Calculated properties

zirconium vanadium nitride (ZrVN₂) in P4/mmm, No. 123 by PBEsol -> near-Fermi-level density of states (DOS, window half-width ≈ 0.2 eV) 0.749 states/eV per atom, average Fermi velocity 4.199 10⁵ m/s
yttrium iodide in C2/m, No. 12 by PBE+D3(BJ) -> volume per atom 42 Å³/atom [lab value: YI3 (R-3): volume = 42.23 Å³/atom (293 K, diffraction)]
3R-WS2 in R3m, at 0.5 GPa by PET-OMAD-S+D3(BJ) (machine-learned potential) -> lowest Γ-point phonon frequency excluding acoustic modes (imaginary reported as negative) 291.6 cm^-1
B₇N₆P in I4̄m2, No. 119, +2.25% biaxial (001) strain at constant perpendicular cell length by PBEsol -> calculated direct band gap 1.062 eV
wurtzite silver bromide by PET-OMAD-S+D3(BJ) (machine-learned potential) -> volume per atom 28 Å³/atom [lab value: AgBr (Fm-3m): volume = 24.07 Å³/atom (diffraction)]
rhombohedral BaTiO3 in R3m by GW (G0W0 from LDA) -> calculated bandgap 4.3 eV [lab value: BaTiO3 (perovskite, P4mm): band gap = 3.3 eV (approximate)]
intermetallic RhCoAl₂ in P4/mmm, No. 123 by PBE -> longitudinal sound velocity vl (polycrystalline) 6.797 km s⁻¹, transverse sound velocity vt of the polycrystalline aggregate 3.883 km s⁻¹, Debye temperature from elastic constants 552.2 K
lithium tin tungsten oxide (Li₂SnWO₆) in R3, No. 146 by LAK -> formation energy per atom -2.3 eV/atom
w-aluminum nitride by PBE+D4 -> volume per atom 10 Å³/atom [lab value: volume = 10.43 Å³/atom (diffraction)]
iridium cobalt silicide (IrCoSi₂) in P2₁, No. 4, +2.4% uniaxial deformation along [001] by PBEsol -> strain energy 3.410 meV atom⁻¹, uniaxial stress (+ tensile, − compressive) 3.675 GPa
NdAlO3 in R-3c by PBE -> calculated bandgap 0.6 eV
hafnium trisulfide in P2₁/m, No. 11, biaxial ε∥ = +4.5%, (001) plane by PBE+D3(BJ) -> cell length a 5.272 Å, b 3.733 Å, c-axis lattice parameter 8.645 Å, density 5.407 g/cm3, mean NN distance 2.340 Å, smallest first-neighbour distance of sulfur 2.082 Å [lab value: HfS3 (monoclinic ZrSe3-type, P21/m): a = 5.114, b = 3.608, c = 8.974 Å (powder XRD, on the paper's own axes); unstrained HfS3 (P21/m): density = 5.7 g/cm³]
intermetallic FePtPdNi in Cmmm, No. 65 by AM05 -> net spin moment 1.1 μ_B/atom
PtCo3V2Si2 in Pm by LDA -> near-Fermi-level density of states (DOS, window half-width ≈ 0.2 eV) 0.666 states/eV per atom
Ge₂SeCTe₅ in P3m1, No. 156 by MACE-MPA-0 (machine-learned potential) (remark: doubtful: it includes the strain energy of another functional's geometry) -> formation energy per atom 0.4 eV/atom
RhCo4Ag in P-6, +3% biaxial strain in the (10-10) plane by RPBE -> near-Fermi-level density of states (DOS, window half-width ≈ 0.2 eV) 0.970 states/eV per atom, spin polarisation near the Fermi level -69.45 %, maximum site-projected spin moment 1.849 μB, mean in-plane stress σ∥ (positive = tensile) 7.446 GPa
Cd3PbS2Se2 in Pm by PBE -> avg. NN distance at the Pb site (4 neighbors) 2.881 Å
YSc2InN4 in P2/m by r2SCAN -> volume per atom 13 Å³/atom
Sn2S2SeTe in P3m1, -1% biaxial strain in the (0001) plane by PBE+D3(BJ) -> calculated bandgap 0.0 eV
anatase TiO2 in I41/amd, -0.75% uniaxial strain along [001] by Buckingham (force field) -> volume per atom 11 Å³/atom [lab value: unstrained TiO2 (I41/amd): volume = 11.17 Å³/atom (diffraction)]
AlB2-type hafnium diboride in P6/mmm, No. 191, +1.6% uniaxial deformation along [0001] by SCAN -> volume per atom 10 Å³/atom [lab value: unstrained HfB2 (P6/mmm): volume = 9.90 Å³/atom (diffraction)]
zircon-type ScPO4 in I41/amd by LDA (remark: doubtful) -> hole effective mass (harmonic mean over directions) 2.392 m0
Hf2SnGeO8 in Cm by LDA -> calculated bandgap 2.5 eV
MnW₃B₂C in Cmcm, No. 63 by PBE -> formation energy per atom 0.0 eV/atom